First-principles data

Task: estimate the DFT-LDA result for C$_{22}$H$_{18}$N$_{4}$O$_{6}$S$_{2}$ (space group P2$_{1}$/c) (+1% uniaxial strain along [100]).
Answer: calculated band gap 1.49 eV

Task: estimate the HSE06 hybrid DFT result for Lu$_{2}$YLa$_{3}$O$_{9}$ (space group P3m1) (+1.5% uniaxial strain along [0001], other dimensions held).
Answer: calculated band gap 5.34 eV

Task: estimate the HSEsol result for Ni$_{4}$HfMg (space group F-43m).
Answer: calculated band gap 0.00 eV

Q: What does rSCAN give for ordered Zn$_{0.5}$Cd$_{0.5}$Te (space group P-4m2) (-3% uniaxial strain along [110])?
A: The calculated band gap is 1.25 eV.

Task: estimate the HSE06 hybrid DFT result for layered perovskite NiRb$_{2}$F$_{4}$ (spins parallel).
Answer: calculated band gap 5.41 eV

Experiment gives YSi2 (phase not stated) a band gap of 0 eV (metallic, no gap).
Q: What does HISS give for YSi2 (space group Fm-3m)?
A: The calculated band gap is 0.00 eV.

Task: estimate the MS-PBEl result for Bi$_{3}$Ga$_{3}$Au$_{4}$ (space group P3m1) (+1% biaxial strain in the (0001) plane, other dimensions held).
Answer: calculated band gap 0.00 eV

Q: What does GGA-PBEsol give for Ba2HfZrF12 (space group C222) (+1.5% biaxial strain in the (100) plane)?
A: The calculated band gap is 6.48 eV.

Q: What does r2SCAN+SOC give for VFe6Ir (space group P4/mmm) (remark: doubtful)?
A: The calculated band gap is 0.00 eV.

Q: What does HSE12s give for Zr5In3 (space group Cmmm)?
A: The calculated band gap is 0.00 eV.

Q: What does mBEEF give for NiCu5Sn2 (space group Pmm2) (on the lattice of AgCu5Sn2)?
A: The calculated band gap is 0.00 eV.

Task: estimate the r2SCAN+D3(BJ) result for TiH4 (space group C2/c) (at 2 GPa).
Answer: calculated band gap 0.00 eV

Task: estimate the HSE06 hybrid DFT result for TiCrMo$_{2}$N$_{4}$ (space group P-3m1).
Answer: calculated band gap 0.00 eV

Q: What does HSEsol give for YLiBr$_{4}$ (space group P2/m) (-1% uniaxial strain along [010])?
A: The calculated band gap is 4.18 eV.

Task: estimate the HSE06 hybrid DFT result for RuZr$_{4}$Si$_{4}$ (space group C2/m).
Answer: calculated band gap 0.00 eV

When InGaZnO4 (R-3m) is measured, the band gap is 3.27 eV (powder, optical gap).
Task: estimate the r2SCAN+D4 result for InGaZnO4 (space group R3m).
Answer: calculated band gap 1.72 eV

Task: estimate the GGA-PBEsol result for Mn3Pt4Ni4 (space group Immm) (-2.25% biaxial strain in the (001) plane, other dimensions held) (remark: not the ground state).
Answer: calculated band gap 0.00 eV

Task: estimate the r2SCAN meta-GGA result for Co$_{8}$WNbTa$_{2}$ (space group P-4m2).
Answer: calculated band gap 0.00 eV

Q: What does GGA-PBEsol give for Pt$_{10}$SnTiP$_{2}$ (space group I4/mmm)?
A: The calculated band gap is 0.00 eV.

Q: What does r2SCAN meta-GGA give for LiSeAsS (space group Cm) (+0.5% biaxial strain in the (100) plane)?
A: The calculated band gap is 0.73 eV.

Q: What does HSE06 hybrid DFT give for KNaCdSnS4 (space group C2) (remark: doubtful: the cells may differ in a second way, such as a distortion that only some of them made, so their differences needn't come from the stated change)?
A: The calculated band gap is 2.26 eV.

Task: estimate the LDA (VWN) result for ScBiS3 (space group R3c).
Answer: calculated band gap 1.49 eV

Task: estimate the GGA-PBEsol result for Au$_{3}$PdZr$_{2}$ (space group P4mm).
Answer: calculated band gap 0.00 eV

Q: What does MN12-SX give for Pt$_{2}$HfSSe$_{5}$ (space group P3m1)?
A: The calculated band gap is 0.83 eV.

In the lab, CuSr2O3 (Immm) shows a band gap of 1.5 eV (single-chain cuprate).
Q: What does PBEsol+DMFT give for CuSr$_{2}$O$_{3}$ (space group Immm)?
A: The calculated band gap is 0.00 eV.

Task: estimate the SCAN0 result for C$_{8}$H$_{4}$N$_{2}$ (space group P2$_{1}$/c) (at 4.5 GPa).
Answer: calculated band gap 4.54 eV

Task: estimate the HISS+SOC result for WN (space group I4$_{1}$md).
Answer: calculated band gap 0.00 eV

Task: estimate the HSE06 hybrid DFT result for Pt$_{2}$MoSe$_{6}$ (space group C2/m).
Answer: calculated band gap 0.00 eV

Task: estimate the AM05 result for LaB4C4 (space group P-6m2) (+2.4% biaxial strain in the (0001) plane, other dimensions held).
Answer: calculated band gap 0.00 eV

Task: estimate the r2SCAN meta-GGA result for Pd$_{2}$SrSi$_{2}$ (space group P4/nmm).
Answer: calculated band gap 0.00 eV

Q: What does HSE06 hybrid DFT give for ZnPt$_{3}$Sr$_{2}$Sb$_{4}$ (space group P-4m2)?
A: The calculated band gap is 0.00 eV.

Task: estimate the DD-RSH-CAM result for B6NP5 (space group Pmm2).
Answer: calculated band gap 1.65 eV